First-principles data

Measurements on ZrTiO4 (alloy, Pbcn) find a formation enthalpy of -3.497 eV/atom (298 K, oxide-melt solution calorimetry). According to WC, ZrTiO₄ (C2/m, monoclinic) (remark: doubtful: it includes the strain energy of another functional's geometry) has a ΔEf of -3.27 eV atom⁻¹.
At the DFT-PBE level, a neutral aluminum-on-boron antisite defect in AlBAsSb (R3m, rhombohedral) (28-atom cell) shows a N(E) within ~0.4 eV of EF of 0.189 states/eV per atom.
Experimentally, ZrSi2 (Cmcm) has a formation enthalpy of -159 kJ/mol (C49, 298 K). According to DFT-PBE, ZrSi2 (Cmcm) (remark: doubtful: it includes the strain energy of another functional's geometry) has a ΔEf of -0.67 eV atom⁻¹.
At the PBE+D3(BJ) level, a 2D slab of NbSeTe (P3̄m1, trigonal) (3 layers) (remark: doubtful) shows a work function Φ of 5.31 eV.